- tetragonal MgLaRhSi<sub>2</sub> in I-4m2: r2SCAN unit cell dimension a 4.168 Å, c lattice constant 10.85 Å, volumetric mass density 5.676 g/cc, mean nearest-neighbor separation 2.637 Å, shortest interatomic contact 2.431 Å
- monoclinic HfSSe in Cm, atomically thin sheet, 1-layer-thick film: r2SCAN+D3(BJ) formation energy from the elements -1.64 eV per atom
- tetragonal Rb<sub>2</sub>PdAgF<sub>6</sub> in I4/mmm, Ca<sub>Rb</sub> defect, 1/6 substitution: PBEsol substitution energy -1.62 eV
- MgFe4Rh5 in P4/mmm: PBEsol D(E) averaged from about 0.2 eV below to about 0.2 eV above E<sub>F</sub> 0.721 states/eV per atom, degree of spin polarisation around E<sub>F</sub> -62.23 %, arithmetic mean of the Voigt and Reuss shear moduli 88.79 GPa, isotropic Young's modulus in the Voigt–Reuss–Hill (VRH) scheme 230.9 GPa, C11 276.8 GPa, C12 159.0 GPa
- PdNb2S6 in C2/m, neutral S vacancy (site 1 of 3), 27-atom cell: r2SCAN D(E) averaged from about 0.4 eV below to about 0.4 eV above E<sub>F</sub> 0.284 states/eV per atom
- hexagonal Sc<sub>3</sub>NiGa<sub>3</sub>Ge<sub>2</sub> in P-62m: PBEsol+DMFT largest long-lived d-shell local moment in the paramagnetic state 0.082 μB, max. d-shell μ<sub>inst</sub> 1.001 μB, quasiparticle mass renormalization 1.063
- orthorhombic InGaSSe in Pmn2<sub>1</sub>, (100) surface plane, 5.8 Å slab: r2SCAN surface formation energy 0.61 J/m²
- tetragonal Co<sub>2</sub>PtPd in P4/nmm, (100) surface plane, 6.6 Å slab: r2SCAN net magnetization 1.23 μB/atom
- orthorhombic BaAg<sub>2</sub>GeS<sub>4</sub> in I222, (001) surface plane, 11.9 Å slab: HSE06 ionization energy 5.69 eV
- In3Ga2P5 in C2, neutral In vacancy (site 2 of 2), 30-atom cell, from the pure elements: LDA (remark: doubtful: it includes the strain energy of another functional's geometry) formation energy E<sub>f</sub> 4.60 eV
- BaAuGe in P-6m2, (11-20) surface, 6.7 Å film: r2SCAN mean nearest-neighbor separation 2.803 Å, film thickness t from the outermost nuclear positions 4.496 Å, shortest interatomic contact 2.487 Å
- monoclinic Sr<sub>2</sub>ZrTiO<sub>6</sub> in C2/m: vdW-DF-cx theoretical maximum bandgap in the neighbourhood of the Fermi energy 2.617 eV, theoretical gap between the highest occupied and lowest unoccupied levels 2.617 eV
- orthorhombic Zr<sub>6</sub>IrCu<sub>5</sub> in Cmmm: HSE06 theoretical E<sub>g</sub> 0.00 eV
- monoclinic KAuCdS<sub>2</sub> in P2/c, (010) surface plane, 5.3 Å slab: HSE06 ionization energy 5.38 eV
- tetragonal ZrPdAg in I4mm, (110) surface plane, 9.8 Å slab: r2SCAN surface formation energy 1.48 J/m²
- monoclinic Ge<sub>2</sub>N<sub>2</sub>O in Cm, Li<sub>Ge</sub> defect, 1/12 substitution: r2SCAN substitution energy 5.16 eV
- PtTe2 in Pnma: PET-OMAD-S (machine-learned potential) formation energy from the elements -0.33 eV per atom; vs measured: PtTe2 (P-3m1): formation enthalpy -81 kJ/mol (powder, 298.15 K, calorimetry)
- tetragonal Na<sub>2</sub>TlNbO<sub>4</sub> in I-42m, (100) surface plane, 8.8 Å slab: PBEsol EA 3.60 eV
- CsKZnSn in P21/m, Si substituting for Sn, 1 in 8: PBEsol unit cell dimension a 6.449 Å, b 6.376 Å, c lattice constant 7.675 Å, mean dopant–neighbour distance over the 2 closest atoms 2.345 Å, ΔV<sub>atom</sub>/V<sub>atom</sub> -1.627 %
- CdHgS2 in Pmc21, (010) surface, 7.2 Å film: HSE06 ionization energy 6.38 eV
- trigonal Mo<sub>3</sub>RuC<sub>2</sub>N<sub>2</sub> in P-3m1, W<sub>Mo</sub> defect (next to 3 C and 3 N), 1/12 substitution: r2SCAN unit cell dimension a 2.894 Å, c lattice constant 11.18 Å, mean dopant–neighbour distance over the 6 closest atoms 2.143 Å, ΔV<sub>atom</sub>/V<sub>atom</sub> 0.129 %
- tetragonal GaAl<sub>4</sub>As<sub>3</sub>Sb<sub>2</sub> in I-4m2, Ge<sub>Al</sub> defect (site 1 of 2), 1/20 substitution: r2SCAN+D3(BJ) (remark: doubtful: it includes the strain energy of another functional's geometry) substitution energy 1.63 eV
- Pd2AuZn in P4/mmm, Cu substituting for Au, 1 in 8: r2SCAN+SOC substitution energy 0.19 eV
- tetragonal Au<sub>2</sub>BrI in P4<sub>2</sub>cm, atomically thin sheet, 4L: rVV10 effective mass of electrons 1.17 m_e